Simulation summary

PBE+D3(BJ) predicts that trigonal MoReS2Se2 (space group P3m1, no. 156) has a mean atomic volume of 18.2 Å³/atom.
GFN1-xTB (tight binding) gives In4AlGa3N7P (space group Pm) (+4.5% biaxial strain in the (001) plane) a mean atomic volume of 16.6 Å³/atom.
LDA gives Ga2PSb (space group P-4m2) a mean atomic volume of 23.5 Å³/atom.
rev-vdW-DF2 gives monoclinic MnCl2 (space group C2/m, no. 12) a mean atomic volume of 22.1 Å³/atom.
PBE+D3(BJ) predicts that W2MoReS8 (space group P3m1) (at 8 GPa) has a mean atomic volume of 15.6 Å³/atom.
PBE predicts that h-MgO (space group P63/mmc) has a mean atomic volume of 11.3 Å³/atom. In experiments on MgO (Fm-3m), the volume is 9.35 Å³/atom (300 K, diffraction).
PW91 gives GeWO5 (space group I4mm) a mean atomic volume of 16.8 Å³/atom.
PBE+U gives rhombohedral LiCo2OF3 (space group R3m, no. 160) a mean atomic volume of 11.3 Å³/atom.
PET-OMat-S (machine-learned potential) predicts that orthorhombic SrPbCuO3 (space group Imm2, no. 44) (under 2.5 GPa pressure) has a mean atomic volume of 14.8 Å³/atom.
MACE-MPA-0 (machine-learned potential) predicts that tetragonal Mo2N (space group I41/amd, no. 141) (+1.5% axial strain in the [100] direction) has a mean atomic volume of 12.4 Å³/atom. When unstrained Mo2N (I41/amd) is measured, the volume is 11.76 Å³/atom (diffraction).
LDA gives trigonal Ge2SnC3 (space group P3m1, no. 156) a mean atomic volume of 13.2 Å³/atom.
PBEsol predicts that Sn5Ge3Si2 (space group Cm) has a mean atomic volume of 28.3 Å³/atom.
PBE gives monoclinic LaAsP2 (space group C2/m, no. 12) (+1.5% (010) biaxial strain) a mean atomic volume of 22.3 Å³/atom.
PBE predicts that cubic Zr3VN4 (space group Pm-3m, no. 221) (+1% (001) biaxial strain) has a mean atomic volume of 11.7 Å³/atom.
LAK gives cubic LiLaHfTiO6 (space group F-43m, no. 216) a mean atomic volume of 12.7 Å³/atom.
PBE gives SnSiGe2 (space group P3m1) (-1.2% uniaxial strain along [11-20]) a mean atomic volume of 25.7 Å³/atom.
EAM (force field) predicts that rhombohedral Co2NiCu (space group R3m, no. 160) (+0.8% (10-10) biaxial strain) has a mean atomic volume of 11.3 Å³/atom.
PBE predicts that tetragonal BiAlO3 (space group I4/mcm, no. 140) has a mean atomic volume of 11.0 Å³/atom.
PBEsol gives PdNiGe2 (space group Pmn21) (-1.2% biaxial strain in the (001) plane) a mean atomic volume of 14.4 Å³/atom.
MACE-MPA-0 (machine-learned potential) gives trigonal HfZrNbN3 (space group P-3m1, no. 164) a mean atomic volume of 11.6 Å³/atom.
PBE gives orthorhombic Sr2ZrTiO6 (space group Pmna, no. 53) a mean atomic volume of 13.2 Å³/atom.
PET-OMat-S (machine-learned potential) predicts that orthorhombic CoAg (space group Cmmm, no. 65) has a mean atomic volume of 14.7 Å³/atom.
GFN1-xTB (tight binding) gives rhombohedral Si3C (space group R3m, no. 160) a mean atomic volume of 16.3 Å³/atom.
PBE+D3(BJ) gives RhSe2 (space group P-3m1) a mean atomic volume of 18.9 Å³/atom. As measured, RhSe2 (Pa-3) has a volume of 17.84 Å³/atom (diffraction).
PBE gives hexagonal LaCrGe3 (space group P63/mmc, no. 194) (+1.5% (11-20) biaxial strain) a mean atomic volume of 19.7 Å³/atom. Measurements on unstrained LaCrGe3 (P63/mmc) find a volume of 19.20 Å³/atom (295 K, diffraction).
LDA gives tetragonal PtCu (space group P4mm, no. 99) (-4.5% axial strain in the [100] direction) a mean atomic volume of 12.8 Å³/atom.
PBE+D3(BJ) predicts that trigonal Pt4Se5Te3 (space group P3m1, no. 156) (+3% axial strain in the [1-100] direction) has a mean atomic volume of 21.5 Å³/atom.
GFN1-xTB (tight binding) predicts that Ge5C (space group P-62m) (+2% biaxial strain in the (0001) plane) has a mean atomic volume of 20.3 Å³/atom.
PBEsol gives cubic Rb2PdAgF6 (space group Fm-3m, no. 225) a mean atomic volume of 16.1 Å³/atom.
PBEsol gives α-LiAlO2 (+2.4% (0001) biaxial strain) a mean atomic volume of 8.4 Å³/atom. Experiment gives unstrained LiAlO2 (P41212) a volume of 10.43 Å³/atom (345 K, diffraction).
r²SCAN gives cubic BaNbO3 (+0.75% axial strain in the [110] direction) a mean atomic volume of 13.8 Å³/atom. As measured, unstrained BaNbO3 (Pm-3m) has a volume of 13.18 Å³/atom (diffraction).
SevenNet-l3i5 (machine-learned potential) gives monoclinic InGa3Al2N6 (space group Pm, no. 6) a mean atomic volume of 12.0 Å³/atom.